According to DFT (PBEsol), BaAuSiGe2 (I4mm) has a bulk resistivity × MFP, c direction of 57.28 10⁻¹⁶ Ω m².
At the HSE06 hybrid DFT level, half-Heusler TiPdSn shows a calculated band gap Eg of 0.74 eV.
At the r2SCAN meta-GGA level, ordered Mg0.5Cd0.5Se0.25S0.75 (P1) shows a formation energy of -1.14 eV per atom.
According to r2SCAN meta-GGA, L12 Ni3In (uniaxial strain ∥ [001]: -2.4%) has a net magnetic moment μ of 0.23 μ_B/atom.
According to DFT (PBEsol), ordered Sc2Zr0.5Ti0.5In3 (I4/mmm) has a calculated band gap Eg of 0.00 eV.
At the r2SCAN+D3(BJ) level, Ga2Se5 (C2/m) shows a formation energy of -0.46 eV per atom.
At the mBEEF level, CaMgPd2O6 (Amm2) shows a formation energy of -1.62 eV per atom.
According to r2SCAN meta-GGA, TlInS (Cmcm) (-2.4% biaxial strain parallel to (001), zero out-of-plane strain) has a lowest zone-center optical phonon frequency (negative if imaginary) of 31.34 cm-1.
At the r2SCAN+D3(BJ) level, InSe (C2/m) (uniaxial strain ∥ [001]: -1.5%) (remark: doubtful: it relaxed to a cell whose proportions differ from the given one's by over 8%) shows an E(ε) − E(0) of 0.195 meV/atom and a tension-positive uniaxial stress of -0.157 GPa.
At the HSE06+BSE level, GaWO4F (P4/nmm) shows a binding energy E_bind of the lowest momentum-direct exciton of 1.449 eV, a lowest dipole-allowed exciton energy of 4.319 eV and a refractive index n at 589 nm with electron-hole interaction of 1.871.
According to DFT (PBEsol), Au2AgCu (Immm) has a formation energy of -0.02 eV per atom.
At the r2SCAN-L level, fluorite-type PtAl2 shows a cell volume per atom of 17.2 A^3/atom. When it is measured, the volume is 17.20 Å³/atom (diffraction).
According to r2SCAN meta-GGA, InAlSe2 (C2/c) has a formation energy of -0.81 eV per atom.
At the r2SCAN meta-GGA level, SrPb5Si2Cl4 (C2/m) shows a cell volume per atom of 31.2 A^3/atom.
According to DFT-LDA, Ruddlesden-Popper Ba2SnO4 (I4/mmm) (remark: without LO-TO splitting) has a highest-frequency Γ mode without LO–TO splitting of 647 cm-1.
According to LC-ωPBE, NaLi2MoF6 (R-3) has a calculated band gap Eg of 10.68 eV.
At the PET-OMat-S+D3(BJ) (machine-learned potential) level, chalcopyrite ZnGeP2 (I-42d) (biaxially strained by -1.5% in the (001) plane) shows a cell volume per atom of 19.4 A^3/atom. When unstrained ZnGeP2 (I-42d) is measured, the volume is 20.05 Å³/atom (diffraction).
According to PET-OMat-S (machine-learned potential), RhSi2 (Fm-3m) has an isotropic aggregate VP of 5.539 km/s, a polycrystalline shear wave velocity of 1.565 km/s and a Debye temperature (elastic) of 214.1 K.
According to DFT (PBEsol), ordered NbHfGe0.5Si0.5 (P4mm) has a cell volume per atom of 17.5 A^3/atom.
At the EAM (force field) level, L10 NiFe (biaxially strained by +1% in the (110) plane) shows an E(ε) − E(0) of 2.928 meV/atom and a ⟨σ∥⟩ (tension positive) of 4.244 GPa.
According to DD-r2SCANH, GaScIn2N4 (Cm) (+1% biaxial strain in the (100) plane) has a calculated direct band gap of 2.663 eV.
At the PBEsol+D3(BJ) level, CaCd3 (Pm-3m) shows a cell volume per atom of 22.1 A^3/atom.
At the DFT (PBEsol) level, C49 TiSi2 (uniaxial strain ∥ [001]: +3%) (remark: without LO-TO splitting) shows a highest-frequency Γ mode without LO–TO splitting of 442 cm-1.
At the r2SCAN meta-GGA level, CaMgAsO4F (C2/c) (pressurized to 12 GPa) shows a calculated direct band gap of 5.623 eV.
At the r2SCAN meta-GGA level, Zr4V4SnGe3 (I4mm) shows a formation energy of -0.63 eV per atom.
According to PET-OMat-S+D3(BJ) (machine-learned potential), CsAgHgSe2 (I-4m2) has a single-crystal elastic constant C44 of 4.71 GPa, an isotropic Poisson ratio (VRH) of 0.360, an isotropic aggregate VP of 2.327 km/s, a polycrystalline shear wave velocity of 1.088 km/s and a Debye temperature (elastic) of 119.5 K.
According to N12, ordered BaSe0.25S0.5Te0.25 (Pmmm) (uniaxial strain ∥ [001]: +1%) has a cell volume per atom of 35.9 A^3/atom.
According to r2SCAN meta-GGA, Na2LiN9 (C2/m) (remark: without LO-TO splitting) has a highest-frequency Γ mode without LO–TO splitting of 2197 cm-1.
According to WC, HfZrC (P3m1) has a calculated band gap Eg of 0.00 eV.
At the vdW-DF-cx level, RuB2 (Pmmn) (-1% biaxial strain in the (100) plane) shows a mean density of states in a window of roughly ±0.2 eV centred on EF of 0.228 states/eV per atom, an E(ε) − E(0) of 3.852 meV/atom and a ⟨σ∥⟩ (tension positive) of -6.663 GPa.
According to PET-OMAD-S (machine-learned potential), Zr2N (R-3m) has a shear modulus (VRH average) of 36.05 GPa, a Young's modulus E in the Hill approximation of 99.60 GPa, a single-crystal elastic constant C11 of 240.7 GPa, a single-crystal elastic constant C12 of 90.36 GPa, a single-crystal elastic constant C13 of 78.71 GPa and a single-crystal elastic constant C33 of 285.8 GPa.
According to r2SCAN meta-GGA, HfNi2P2 (P-3m1) has a formation energy of -0.94 eV per atom.